First-principles data

* rock salt UN: vdW-DF3-opt2 lattice parameter along the a axis 4.843 Å [lab value: a = 4.88 Å (face-centred cubic)]
* forsterite (Mg2SiO4) (Pnma): HSE06 atomic volume 10 Å^3/atom [lab value: volume = 10.34 Å³/atom (296 K, diffraction)]
* hcp Ru (P63/mmc): PBEsol, Reuss's bound at 300 K, on the crystal relaxed again in that incompressibility 337 GPa [lab value: bulk modulus = 320.8 GPa (hcp)]
* YbAgGe (No. 189): optB88-vdW shear modulus of a randomly oriented polycrystal 30.4 GPa, isotropic Young's modulus 79.7 GPa, ν_iso 0.312, elastic stiffness constant C11 102 GPa, elastic stiffness constant C12 46.6 GPa, elastic stiffness constant C13 61.5 GPa [lab value: C11 = 61.8 GPa (ZrNiAl type, single crystal, 4.2 K, ultrasonic phase comparison)]
* K2B4O7 (No. 2): PBE+D3 E_f -2.4 eV/atom [lab value: K2B4O7 (phase not stated): formation enthalpy = -3326.3 kJ/mol (298 K)]
* tetragonal BiOBr (No. 129): r²SCAN0 E_f -1.2 eV/atom [lab value: formation enthalpy = -297 kJ/mol]
* cadmoselite (CdSe), on the r2SCAN+rVV10 structure: r²SCAN+rVV10 with independent particles and r²SCAN+rVV10's gap high-frequency dielectric constant 6.63 [lab value: electronic permittivity = 5.8 (from reflectivity near 600 cm-1, infrared reflection)]
* L21 Pd2HfGa: HSE06 lattice parameter along the a axis 6.382 Å
* LiNiPO4 (Pnma): B3LYP (remark: without LO-TO splitting) highest-frequency Γ mode without LO–TO splitting 1135 cm^-1
* Tl4Nb2S11 (P-1): vdW-DF-cx atomic volume 25 Å^3/atom [lab value: volume = 25.44 Å³/atom (diffraction)]
* Zn4Si2O7(OH)2·H2O (Imm2): revPBE E_f -1.6 eV/atom [lab value: formation enthalpy = -3865 kJ/mol for Zn4Si2H4O10 (298.15 K, melt solution calorimetry)]
* Na3MoO4Cl (No. 129): revTPSS lattice parameter along the a axis 7.553 Å, unit-cell edge length c 5.376 Å [lab value: a = 7.494, c = 5.341 Å (296 K, diffraction)]